{"compound": "Hf5PbSe8", "space_group": "#12", "system": "+1% biaxial strain in the (100) plane", "method": "rVV10", "volume per atom [Å³/atom]": 24}
{"compound": "TiNiAl4", "space_group": "#22", "method": "PBEsol", "volume per atom [Å³/atom]": 15}
{"compound": "Al5N2As2Sb", "space_group": "#160", "method": "PBEsol", "volume per atom [Å³/atom]": 18}
{"compound": "RuIr", "space_group": "#164", "system": "-1% biaxial strain in the (0001) plane", "method": "vdW-DF", "volume per atom [Å³/atom]": 15}
{"compound": "Ta4TiV3Fe4", "space_group": "#10", "method": "PBEsol", "volume per atom [Å³/atom]": 14}
{"compound": "Zr6FeGaSn", "space_group": "#174", "system": "-2% biaxial strain in the (0001) plane", "method": "PBEsol", "volume per atom [Å³/atom]": 20}
{"compound": "AgInTe2", "space_group": "#156", "system": "+1.6% biaxial strain in the (0001) plane", "method": "MACE-MPA-0 (machine-learned potential)", "volume per atom [Å³/atom]": 36, "observed": "unstrained AgInTe2 (I-42d): volume 33.02 Å³/atom (diffraction)"}
{"compound": "CO2", "space_group": "#166", "system": "at 1.5 GPa", "method": "LDA", "volume per atom [Å³/atom]": 11, "observed": "CO2 (Pa-3) at ambient pressure: volume 14.82 Å³/atom (150 K, diffraction)"}
{"compound": "Pd2InPb3", "space_group": "#42", "method": "PBEsol", "volume per atom [Å³/atom]": 22}
{"compound": "NaLaNiCuAs2", "space_group": "P-6m2", "system": "+0.8% biaxial strain in the (0001) plane", "method": "PET-OMat-S (machine-learned potential)", "volume per atom [Å³/atom]": 21}
{"compound": "kesterite Ag2ZnSiS4", "system": "-4.5% biaxial strain in the (001) plane", "method": "r2SCAN", "volume per atom [Å³/atom]": 20}
{"compound": "V2Au", "space_group": "C2/m", "system": "+0.5% biaxial strain in the (100) plane", "method": "SevenNet-0 (machine-learned potential)", "volume per atom [Å³/atom]": 15}
{"compound": "WNi4Al3", "space_group": "#139", "system": "-2% uniaxial strain along [001]", "method": "EAM (force field)", "volume per atom [Å³/atom]": 14}
{"compound": "CsRb2CdF5", "space_group": "#71", "method": "PET-OMat-S+D3(BJ) (machine-learned potential)", "volume per atom [Å³/atom]": 21}
{"compound": "Ba4SiI4", "space_group": "C2/m", "method": "PBEsol", "volume per atom [Å³/atom]": 46}
{"compound": "MgNbNi2", "space_group": "#225", "method": "HSE06", "volume per atom [Å³/atom]": 14}
{"compound": "WNi4", "space_group": "#87", "system": "-1.2% uniaxial strain along [110]", "method": "PET-OMat-S (machine-learned potential)", "volume per atom [Å³/atom]": 12, "observed": "unstrained WNi4 (I4/m): volume 11.67 Å³/atom (diffraction)"}
{"compound": "Ni3Ag", "space_group": "#221", "method": "BLYP", "volume per atom [Å³/atom]": 13}
{"compound": "Mo2SSe3", "space_group": "P3m1", "system": "-1.5% biaxial strain in the (0001) plane", "method": "rev-vdW-DF2", "volume per atom [Å³/atom]": 19}
{"compound": "PTeF3", "space_group": "Pmn21", "system": "at 8 GPa", "method": "HSE06+D3", "volume per atom [Å³/atom]": 16}
{"compound": "MoPt3", "space_group": "#194", "method": "MACE-MPA-0 (machine-learned potential)", "volume per atom [Å³/atom]": 15}
{"compound": "La2NiAl4Ge2", "space_group": "#139", "method": "PET-OMat-S (machine-learned potential)", "volume per atom [Å³/atom]": 20}
{"compound": "Cs2CrClBr5", "space_group": "I4mm", "system": "spins ferromagnetic", "method": "r2SCAN", "volume per atom [Å³/atom]": 33}
{"compound": "LaMn2Si2N", "space_group": "#65", "method": "PBEsol", "volume per atom [Å³/atom]": 14}
{"compound": "ScInGa2S6", "space_group": "Imm2", "method": "PBEsol", "volume per atom [Å³/atom]": 21}
{"compound": "LaIn3", "space_group": "#221", "method": "WC", "volume per atom [Å³/atom]": 26}
{"compound": "Ta2Te3", "space_group": "C2/m", "system": "-0.5% biaxial strain in the (001) plane", "method": "rev-vdW-DF2", "volume per atom [Å³/atom]": 26, "observed": "unstrained Ta2Te3 (C2/m): volume 25.83 Å³/atom (diffraction)"}
{"compound": "Lu2Sc6SbAs7", "space_group": "Imm2", "system": "+1% uniaxial strain along [010]", "method": "SG4", "volume per atom [Å³/atom]": 21}
{"compound": "C20H14N4", "space_group": "#2", "system": "at 6 GPa", "method": "r2SCAN+D3(BJ)", "volume per atom [Å³/atom]": 8, "observed": "C20H14N4 (P-1) at ambient pressure: volume 10.10 Å³/atom (150 K, diffraction)"}
{"compound": "Sr2Zn3Ga4Pb", "space_group": "#115", "system": "+1.6% uniaxial strain along [110]", "method": "PBEsol", "volume per atom [Å³/atom]": 22}
{"compound": "HfMn2P2", "space_group": "#139", "method": "PBEsol", "volume per atom [Å³/atom]": 13}
{"compound": "Mg3NbAu4", "space_group": "P4/mmm", "system": "-1% biaxial strain in the (001) plane", "method": "HSE06", "volume per atom [Å³/atom]": 17}